At the GGA-PBEsol level, RhPtSi (#216) shows an elastic constant C44 of 56.54 GPa, an orientationally averaged unscreened plasma frequency of 7.061 eV, a direction-averaged resistivity scaling figure of merit (ρ_0λ) of 9.416 10⁻¹⁶ Ω m², a Poisson's ratio (Hill) of 0.339, a speed of sound (longitudinal, polycrystalline) of 5.315 km/s and a S-wave velocity of the polycrystalline material of 2.624 km/s.
According to WC, AgCNS (#15) has a calculated band-gap energy of 2.37 eV. Experiment gives AgCNS (C2/c) a band gap of 3.4 eV (powder, nanostructure, diffuse reflectance).
At the r²SCAN level, Pd₄S (#114) (uniaxial strain ε = +2.4% along [100]) (remark: without LO-TO splitting) shows a highest Γ-point phonon frequency of 308 cm^-1.
According to HSE06, Cs2GeCl2Br2 (I4/mmm) has a calculated minimum vertical band gap of 2.279 eV.
At the r²SCAN level, ScAsO4 (P21/c) shows a calculated minimum vertical band gap of 2.581 eV.
According to GGA-PBEsol, AlPt (#12) has a mean atomic volume of 14.5 Å³/atom.
At the HSE06 level, SnAg₂BeS₄ (#121) shows an a-axis lattice constant of 5.253 Å, a cell parameter along the c axis of 12.31 Å, a density of 4.612 g cm⁻³ and an avg. NN distance r_NN of 2.278 Å.
At the r²SCAN level, WAl5 (R-3c) shows a density of 5.833 g cm⁻³, an avg. NN distance r_NN of 2.712 Å, an a-axis lattice constant of 4.893 Å, a cell parameter along the c axis of 26.25 Å and a mean bond length between the W site and its 12 nearest neighbours of 2.771 Å. In experiments on WAl5 (P63), the density is 5.742 g/cm³ (X-ray).
At the PET-OMAD-S (machine-learned potential) level, chalcopyrite AlCuSe₂ shows an elastic constant C44 of 37.91 GPa, a highest phonon frequency at q = 0 for the cell used in the calculation of 353.5 cm^-1, a Poisson's ratio (Hill) of 0.332, a speed of sound (longitudinal, polycrystalline) of 4.671 km/s, a S-wave velocity of the polycrystalline material of 2.344 km/s and a Debye temperature derived from elastic moduli of 282.3 K.
At the HSE06 level, Ag4Au2TaNbS8 (P-4m2) (remark: doubtful: it includes the strain energy of another functional's geometry) shows an excess enthalpy over a mechanical mixture of P4̄m2 Ag₆TaNbS₈ and P4̄m2 Au₆TaNbS₈ of -2.982 meV atom⁻¹.
According to PBEsol0, GaIn₂N₃ (#164) (uniaxial strain ε = -1.5% along [0001]) has a calculated band-gap energy of 2.16 eV.
At the GW (G0W0 from r2SCAN) level, Al₂MgSe₄ (#121) ((001) plane strained biaxially by +3%, remaining dimensions unchanged) shows a calculated band-gap energy of 3.53 eV.
According to MACE-MPA-0 (machine-learned potential), RhIrCaO₆ (#149) has a modulus of rigidity (Hill average) of 36.17 GPa, a Young's modulus (Voigt–Reuss–Hill average) of 96.03 GPa, an elastic constant C11 of 179.7 GPa, an elastic constant C12 of 89.85 GPa, an elastic constant C13 of 64.27 GPa and an elastic constant C33 of 96.34 GPa.
According to GGA-PBEsol, FeCrTi₂ (#225) has a K_0 of 177 GPa.
At the WC+SOC level, Al₃CuNiRh (#99) shows an electronic density of states near the Fermi level (within about 0.2 eV) of 0.304 states/eV per atom.
According to PET-MAD-S 1.6 (machine-learned potential), SnGe2Si2 (Imm2) has a lowest ω_opt(Γ) (< 0 if imaginary) of 53.25 cm^-1.